Within OFR2, orthorhombic PbZn3S2Se2 (space group Cmm2) is found to have a calculated VBM–CBM gap of 0.90 eV.

Within r2SCAN, hexagonal SrAg2Al3 (space group P6/mmm) is found to have a calculated VBM–CBM gap of 0.00 eV.

rhombohedral Bi (+1.6% biaxial (11-20) strain at constant perpendicular cell length) was studied in r2SCAN, where its calculated VBM–CBM gap equals 0.00 eV. In the lab, unstrained Bi (R-3m) shows a smallest direct gap of 0.01 eV (0 K, L-point gap of a semimetal, indirect band overlap).

monoclinic AlIn3P2Sb2 (space group Cm) was studied in HISS, where its calculated VBM–CBM gap equals 1.17 eV.

tetragonal Ru2GaP (space group P4/mmm) (constrained to the Ru2AlP lattice) was studied in r2SCAN, where its calculated VBM–CBM gap equals 0.00 eV.

orthorhombic Cs2H2FCl3 (space group Fmm2) (uniaxially strained by -2.4% along [100]) was studied in MN12-L, where its calculated VBM–CBM gap equals 4.29 eV.

Within LDA+U, cubic FeWF6 (space group Fm-3m) (remark: doubtful: the gap is so narrow that the bands may be crossed or inverted) is found to have a calculated VBM–CBM gap of 0.06 eV.

orthorhombic PbHfO3 (space group Ima2) was studied in DD-r2SCANH, where its calculated VBM–CBM gap equals 3.92 eV. Experiment gives PbHfO3 (perovskite, Pbam) a band gap of 3.4 eV (optical measurement).

Within HSE12s, tetragonal ZnAg (space group I4_1/amd) is found to have a calculated VBM–CBM gap of 0.00 eV. Experimentally, ZnAg (phase not stated) has a band gap of 0 eV (metallic, no gap).

monoclinic WTeSe4 (space group P2/m) was studied in r2SCAN+rVV10, where its calculated VBM–CBM gap equals 0.00 eV.

Mo3W3Pt2 (space group C2) was studied in HSEsol, where its calculated VBM–CBM gap equals 0.00 eV.

Within TASK, trigonal Al2WO6 (space group P-31m) (at 5 GPa) is found to have a calculated VBM–CBM gap of 3.36 eV.